## hexagonal GaPt2Mg4Ge [P-6m2]
rMS-RPBEl results
remark: doubtful: it includes the strain energy of another functional's geometry
formation energy: -0.65 eV per atom

## (10-10)-oriented trigonal Co2CdF6 surface [P-31m], 17.9 Å thick layer
r2SCAN meta-GGA results
largest spin moment on one atom: 2.695 μB

## (010)-oriented orthorhombic SnNiCuAg surface [Ama2], 13.4 Å thick layer
DFT (PBEsol) results
computed band gap: 0.00 eV

## (11-20)-oriented trigonal Zn3HgS4 surface [P3m1], 9.6 Å thick layer
DFT-LDA results
electron affinity: 4.37 eV

## rhombohedral CrTi4CN4 [R3m], neutral V_C, 40-atom supercell
r2SCAN meta-GGA results
mean outward shift of the defect site's first shell of neighbours: 0.072 Å
largest shift of a host atom: 0.075 Å

## (10-10)-oriented trigonal PdIr5 surface [P-3m1], 9.4 Å thick layer
DFT (PBEsol) results
computed band gap: 0.00 eV

## tetragonal Zn3CdS4 [P-4m2]
DFT-LDA results
computed widest gap near the Fermi level: 1.471 eV
computed gap between filled and empty levels: 1.471 eV
experiment: Cd0.25Zn0.75S (alloy, P63mc): band gap 3.2 eV (film, optical absorption)

## orthorhombic In12NiCo3 [Amm2]
DFT (PBEsol) results
remark: doubtful: the average over energy may be far from the value at the Fermi level itself, and can even change the other way
density of states within about 0.4 eV of the Fermi level: 0.454 states/eV per atom

## Ge4Si5C3 [P3m1]
r2SCAN meta-GGA results
density of states within about 0.4 eV of the Fermi level: 0.146 states/eV per atom

## (001)-oriented monoclinic Bi2CaO4 surface [C2/m], 12.2 Å thick layer
vdW-DF3-opt2 results
computed band gap: 2.01 eV

## orthorhombic NbTaTi2C4 [Pmmm], N_C (next to 2 Ta and 4 Ti), 1 of 16 replaced
r2SCAN meta-GGA results
lattice constant a: 3.115 Å
lattice constant b: 4.392 Å
lattice constant c: 6.234 Å
mean distance from the doped site to its 6 nearest neighbours: 2.226 Å
change in volume per atom: -0.313 %

## L12 FeNi3 [Pm-3m], Re_Fe, 1 of 8 replaced
r2SCAN+rVV10 results
density of states within about 0.4 eV of the Fermi level: 0.668 states/eV per atom
spin polarisation near the Fermi level: -45.23 %
net spin moment of the cell: 38.77 μB
largest spin moment on one atom: 3.273 μB

## triclinic ZnAs2F12 [P-1], O_F (site 6 of 6), 1 of 36 replaced
HSE06+D3(BJ) results
computed gap between filled and empty levels: 3.892 eV
net spin moment of the cell: 1 μB
largest spin moment on one atom: 0.828 μB

## (010)-oriented monoclinic Zn2Hg2STe3 surface [Cm], 6.5 Å thick layer
r2SCAN meta-GGA results
electron affinity: 3.91 eV

## Au2Zr, (100) surface slab, approximately 7 Å thick, with Ag on the outermost Au sites
BLYP results
density of states within about 0.2 eV of the Fermi level: 1.024 states/eV per atom

## orthorhombic Hg3MgSe2Te2 [Cmm2], neutral Te_Se, pure-element reservoirs, 32-atom supercell
r2SCAN meta-GGA results
formation energy: 0.28 eV

## trigonal Ti3ZrC2 [P-3m1], P_C (next to 6 Ti), 1 of 12 replaced
DFT-LDA results
remark: doubtful: it includes the strain energy of another functional's geometry
substitution energy: -0.19 eV

## monoclinic Rb2CsI3Br6 [C2/m]
r2SCAN meta-GGA results
electron effective mass: 0.91 electron masses

## (100)-oriented orthorhombic In3N2P surface [Imm2], 7.4 Å thick layer
r2SCAN+D4 results
surface energy: 1.10 J/m²

## trigonal GaRh3Sc2 [P-3m1]
PET-OMat-S (machine-learned potential) results
bulk modulus: 147 GPa

## ilmenite-type SnMgO3
DFT (PBEsol) results
bulk modulus: 152 GPa

## (101)-oriented tetragonal CuHf4P surface [P4/mcc], 8.1 Å thick layer
HSE06 hybrid DFT results
work function: 3.63 eV

## K3Ta2PbO9 [P-3m1]
HSE06 hybrid DFT results
density of states within about 0.4 eV of the Fermi level: 0.391 states/eV per atom

## LaCo [R-3m], Au substituting for Co, 1 in 14
DFT (PBEsol) results
density of states within about 0.4 eV of the Fermi level: 1.463 states/eV per atom